Formula  Symmetry  System  Theory  Remark  Result  lab value
In2AlN2Sb  No. 164  -  r2SCAN meta-GGA  -  N(E) within ~0.2 eV of EF 0.166 states/eV per atom  -
Ca2MgO3  No. 164  -  DD-PBE0  -  computed minimum direct band gap 6.924 eV  -
Rb2PdSSe  C2/m  C2/m order with 50% unlike pairs  DFT (PBEsol)  -  energy difference ΔE with respect to the Imm2 ordered configuration -0.847 meV/atom  -
cubic perovskite strontium ferrate(IV)  -  +2% biaxial strain in the (001) plane, other dimensions held  HSE06 hybrid DFT  -  computed bandgap energy 0.00 eV  SrFeO3 (Pm-3m): band gap = 0.0 eV (film, ellipsometry)
uranium(V,VI) oxide (U3O8)  No. 65  started as C222  HSE06 hybrid DFT  doubtful  computed bandgap energy 1.53 eV  U3O8 (Amm2): band gap = 1.89 eV (film, UV-vis spectroscopy)
YVNi2Sn2  No. 160  -  LAK  -  CBM effective mass 0.79 m₀  -
SnPb4S3Se2  No. 139  -  r2SCAN meta-GGA  -  enthalpy of formation -0.62 eV/atom  -
yttrium monobismuthide (YBi)  No. 221  -  DFT (PBEsol)  -  N(E) within ~0.2 eV of EF 1.099 states/eV per atom  -
Ba4YSbO8  No. 65  -  GW (G₀W₀@HSE06)  -  computed bandgap energy 5.07 eV  -
Mg12Zn2In3Ga  P-6  -  r2SCAN meta-GGA  -  a 8.033 Å; lattice constant c 6.742 Å; mass per unit volume 3.687 g/cm³; mean nearest-neighbour (NN) spacing 2.872 Å; minimum first-shell coordination distance d_min of In 2.917 Å; first-shell In bond distance (max.) 3.371 Å  -
Mo8Cr  No. 139  -2% biaxial strain in the (001) plane  HSE06 hybrid DFT  -  N(E) within ~0.2 eV of EF 0.436 states/eV per atom  -
MoPt3  No. 221  -  MACE-MPA-0 (machine-learned potential)  -  speed of sound (longitudinal, polycrystalline) 4.733 km s⁻¹; aggregate shear-wave velocity VS 2.325 km s⁻¹; Debye temperature from elastic wave velocities 310.4 K  -
W2Ru4IrPt  No. 5  C2 order  DFT (PBEsol)  -  enthalpy of formation -0.26 eV/atom  -
Mg2Hg2ZnTe5  No. 160  R3m order with 12% unlike pairs  r2SCAN meta-GGA  -  enthalpy of formation -0.59 eV/atom  -
AgFe2GaTe4  P1  -  HSE06 hybrid DFT  not the ground state; doubtful  computed bandgap energy 0.32 eV  -
K4Au2PBi  Amm2  +1% uniaxial strain along [100]  PET-OMAD-S (machine-learned potential)  -  elastic strain energy 0.178 meV/atom; longitudinal stress in uniaxial tension (+) or compression (−) 0.142 GPa  -
VCrC  No. 162  -  mBEEF  doubtful: it includes the strain energy of another functional's geometry  enthalpy of formation -0.18 eV/atom  -
Nb4Mo3Ru  No. 47  -  revTPSS  -  N(E) within ~0.2 eV of EF 0.591 states/eV per atom  -
NaLiRaSnSe4  No. 82  -2.4% biaxial strain in the (001) plane, other dimensions held  DD-r²SCANH  -  computed bandgap energy 3.52 eV  -
NaCuIn2Se2Te2  No. 5  -  PET-OMAD-S+D3(BJ) (machine-learned potential)  -  minimum optical phonon frequency ω_min at the Γ point (imaginary modes negative) 10.44 cm⁻¹  -
In3GaAs2Sb2  No. 38  +1% biaxial strain in the (010) plane  r2SCAN meta-GGA  -  first-shell In bond distance (max.) 2.816 Å; (010) out-of-plane strain -0.627 %  -
Ti4Pd4Cu4Ga2AlIn  No. 121  -  DFT (PBEsol)  -  enthalpy of formation -0.50 eV/atom  -
Fe5GaIn2  P4/mmm  at 10 GPa  r2SCAN meta-GGA  -  N(E) within ~0.4 eV of EF 0.643 states/eV per atom; near-EF spin polarization -51.09 %; highest spin moment of any atom 2.897 Bohr magnetons  -
C14H16Ag2N6O8  P-1  at 4 GPa  PET-OMAD-S+D3(BJ) (machine-learned potential)  without LO-TO splitting  maximum zone-center phonon frequency (no LO-TO splitting) 3149 cm⁻¹  -